First-principles data

Compound  Space group  Case  experiment  Functional  Remark  Result
MnNi2  -  (110) film, about 8 Å thick, with iron in place of the outermost nickel  -  WC  -  density of states N(E) averaged over approximately EF ± 0.2 eV 1.168 states/eV per atom; near-EF spin polarization -42.00 %; maximum local spin moment 3.637 Bohr magnetons
rhombohedral Bi2Se3  R-3m  sheet, 2 layers  -  HSE06  -  IP 5.89 eV
TaGe2  P3212  -  -  r2SCAN  -  density of states N(E) averaged over approximately EF ± 0.4 eV 0.300 states/eV per atom
CsSbF6 (11-20)  R-3  film thickness 11.3 Å  -  PBE  doubtful: it includes the strain energy of another functional's geometry  surface energy γ 0.05 J/m2
GaAlPSb  Pmm2  neutral Ga-on-Al antisite (Ga(Al)), supercell of 32 atoms  -  PBE  -  computed largest energy gap near the Fermi level 0.230 eV; computed energy gap between occupied and unoccupied states 0.230 eV
wurtzite InAs (10-10)  P63mc  film thickness 14.9 Å  InAs (F-43m): surface energy = 0.43 J/m² (single crystal, (110) face, indentation)  PET-MAD-S 1.6 (machine-learned potential)  -  surface energy γ 0.50 J/m2
ScBC (11-20)  P63/mmc  film thickness 7.3 Å  -  PBEsol  -  surface energy γ 2.58 J/m2
Mg2Al5  I4/mmm  Ag replacing Mg (Ag(Mg)), substitution level 1/10  -  PBE  doubtful: it includes the strain energy of another functional's geometry  substitution energy -0.21 eV
FeRu (001)  Fd-3m  film thickness 3.7 Å  -  r2SCAN+rVV10  not the ground state  electron work function 4.69 eV
AuCuSn2  P-3m1  -  a = 4.26, c = 5.269 Å (single crystal, X-ray diffraction)  PBEsol  -  unit-cell edge length a 4.231 angstrom; unit cell dimension c 5.234 angstrom
willemite-II Si3N4  -  In replacing Si (In(Si)), substitution level 1/12  -  PBE+D3(BJ)  -  net μ_spin per cell 1 Bohr magnetons; maximum local spin moment 0.129 Bohr magnetons
Pb2AlTaO6  P4/mmm  W replacing Ta (W(Ta)), substitution level 1/4  -  MS2  doubtful: the moment doesn't fit the electron count, so bands are partly filled on this k-mesh  net μ_spin per cell 0.777 Bohr magnetons; maximum local spin moment 0.476 Bohr magnetons